When KTlPb (P4/nmm, #129) is calculated with r2SCAN meta-GGA, the cell volume per atom is 36.5 A^3/atom.
When Sc3O2S2 (R-3m, #166) is calculated with r2SCAN meta-GGA, the cell volume per atom is 14.8 A^3/atom.
We ran r2SCAN meta-GGA on Ca5SnBr4 (I4/m, #87) and found that its cell volume per atom is 29.0 A^3/atom.
We ran r2SCAN+rVV10 on K2Cu4Si3Te9 (Im-3, #204) and found that its cell volume per atom is 31.6 A^3/atom.
We ran r2SCAN+rVV10 on LuMgPt2Bi2 (P-4m2) and found that its cell volume per atom is 23.2 A^3/atom.
When (ClF2)(BF4) (Amm2) is calculated with r2SCAN+rVV10, the cell volume per atom is 13.3 A^3/atom. In the lab, (ClF2)(BF4) (P21/c) shows a volume of 13.72 Å³/atom (diffraction).
We ran r2SCAN meta-GGA on ZrNb13N (P4/mmm, #123) and found that its cell volume per atom is 17.4 A^3/atom.
When Pt2IrTeSe5 (Cm, #8) is calculated with r2SCAN meta-GGA, the cell volume per atom is 21.7 A^3/atom.
We ran r2SCAN meta-GGA on Sc2HfC2O (P-3m1, #164) and found that its cell volume per atom is 12.2 A^3/atom.
We ran r2SCAN meta-GGA on RaPbGe (Pnma, #62) and found that its cell volume per atom is 37.1 A^3/atom.
When InO(NO3) (P-1) is calculated with r2SCAN+rVV10, the cell volume per atom is 12.5 A^3/atom.
When CrTiO2N (Cc, #9) is calculated with DFT (PBEsol), the cell volume per atom is 9.7 A^3/atom.